Computed values

Compound  Space group  Functional  Result  measured
YNi₂Ir₃ intermetallic  P6/mmm  DFT-r2SCAN  small-sphere absorption in water over the 400–700 nm range 11 μm²/μm³; small-sphere absorption in water over the 700–1350 nm range 3.2 μm²/μm³  -
Na₄Cr₂O₈·3H₂O  Fdd2  DFT-r2SCAN  VB1–VB2 splitting 0.00 eV  -
strontium gallium technetium oxide (Sr₂GaTcO₆)  Fm3̄m  DFT-r2SCAN  principal EFG component Vzz at the Sr site 0.00 ×10²¹ V/m²; principal EFG component Vzz at the Ga site 0.00 ×10²¹ V/m²; principal EFG component Vzz at the Tc site 0.00 ×10²¹ V/m²; principal EFG component Vzz at the O site 6.62 ×10²¹ V/m²; quadrupole asymmetry parameter for oxygen 0.00; size of the O NMR quadrupolar coupling CQ 4.10 MHz  -
Mn6Ga5Al  Cmmm  DFT-r2SCAN  aluminum 3p occupation number per atom 2.5; mean energy of the filled aluminum 3p states measured from the Fermi level -3.83 eV  -
AgW₃O₉F  Cc  DFT-r2SCAN  average Bader charge of Ag 0.84 e; average Bader charge of W 3.17 e; average Bader charge of O -1.07 e; average Bader charge of F -0.72 e  -
strontium tin fluoride (Sr₂SnF₈)  C2/m  r²SCAN with spin–orbit coupling  valence-band spin splitting 0.00 meV; spin-splitting parameter α of the valence band 0.00 eV Å; conduction-band spin splitting 0.00 meV; spin-splitting coefficient αCB 0.00 eV Å  -
ScCu₉Ga₂ intermetallic  R3̄m  DFT-r2SCAN  average Bader charge of Sc 1.65 e; average Bader charge of Cu -0.23 e; average Bader charge of Ga 0.21 e  -
SrAg₂Zn₂ intermetallic  I4/mmm  DFT-r2SCAN  enthalpy of formation -0.21 eV/atom  -
Ba2BiCu4O8  Cmmm  DFT-r2SCAN  computed band gap including spin-orbit coupling 0.00 eV  -
Ti₉ZnIn₂ intermetallic  P4/mmm  DFT-r2SCAN  imaginary part of the dielectric constant due to interband transitions at 0.5 eV 30; imaginary part of the dielectric constant due to interband transitions at 0.75 eV 31; imaginary part of the dielectric constant due to interband transitions at 1 eV 30; imaginary part of the dielectric constant due to interband transitions at 1.25 eV 30; imaginary part of the dielectric constant due to interband transitions at 1.5 eV 33; imaginary part of the dielectric constant due to interband transitions at 2 eV 23  -
NbCrMnGa intermetallic  F4̄3m  r²SCAN with spin–orbit coupling  m_orb(Nb) for M ∥ a -0.017 μB; m_orb(Cr) for M ∥ a -0.013 μB; m_orb(Mn) for M ∥ a 0.006 μB  -
niobium tungsten oxide (NbWO₅)  C2/c  r²SCAN+U  average electron effective mass 0.79 m0  -
Rb2Mg3F8  C2/m  DFT-r2SCAN  atomic volume 15.7 Å³/atom  -
cadmium indium telluride (CdIn₂Te₄)  I4̄2m  DFT-HSE06  computed electronic band gap 1.35 eV  CdIn2Te4 (I-4): band gap = 1.27 eV (optical absorption)
TlPtH₂Cl₈  C2/m  r²SCAN+rVV10  thallium 6s occupation number per atom 1.6; band center ε_6s − E_VBM of occupied Tl states -4.31 eV; thallium 6p occupation number per atom 1.0; platinum 5d occupation number per atom 8.0; band center ε_5d − E_VBM of occupied Pt states -4.41 eV; hydrogen 1s occupation number per atom 0.5  -
iron ruthenium rhodium germanide (FeRuRhGe)  F4̄3m  DFT-r2SCAN  unscreened intraband plasma energy 4.13 eV; lowest plasmon frequency 19.99 eV; percentage of solar radiation absorbed by an opaque slab 47 %; light transmittance τv of a 10 nm layer 16 %; avg. Im ε_inter for λ from 800 to 2500 nm 14  -